1. Cs1 Hf2 Rh8 Sb2 in P4/mmm: DFT (r2SCAN) volume 20 Å³ per atom
2. Mo1 Ni2 Ta3(131) surface in Fmm2, NM calculation: DFT (r2SCAN) surface energy 2.8 J/m²
3. Bi11 Ca1 Cu12 Gd1 S36 Sr11 in Pm: hybrid DFT (HSE06) calculated band gap 2.2 eV
4. Ac2BiO2 in Cmce: DFT (r2SCAN) energy of formation -2.9 eV per atom
5. In1 Se1 Ta4 W4 in I4mm: DFT (PBEsol) shear modulus 63 GPa, Young's modulus 167 GPa
6. K1 Mo12 S26 Sc1 in P6̄: DFT (r2SCAN) bulk modulus 27 GPa
7. vacancy-ordered double perovskite Cs2TeCl6 in Fm-3m: DD-r²SCANH with spin-orbit coupling calculated band gap 4.5 eV [experiment: optical gap 3.15 eV (powder, 300 K, UV-vis absorption)]
8. Cr1 In1 O6 Te1 in P3̄1c: r²SCAN+U energy of formation -1.8 eV per atom
9. Pd2 Se4 Si1 in I422: rev-vdW-DF2 energy of formation -0.4 eV per atom
10. Ir1 Os1 in P4/mmm: DFT (r2SCAN) energy of formation 0.1 eV per atom
11. As1 B3 O6 in Cc: r²SCAN+rVV10 energy of formation -2.2 eV per atom
12. MgNiIr in Cmcm, neutral Mg vacancy: DFT (r2SCAN) change of the net moment by a vacancy 0.01 μB
13. Li3Cu(C5H4O3N2)(C6H4O3N)2(C7H4O3)·4H2O in P1: r²SCAN+D4 volume 9 Å³ per atom
14. Sr₂B₂O₅ (distrontium diborate) in P1̄: DFT (r2SCAN) net moment 0.0 μB per atom
15. Y3Ga3Mo2O12 in Ia-3d: DFT (r2SCAN) energy of formation -2.7 eV per atom
16. Ca3Lu2O6 in C2/m: hybrid DFT (HSE06) calculated band gap 5.6 eV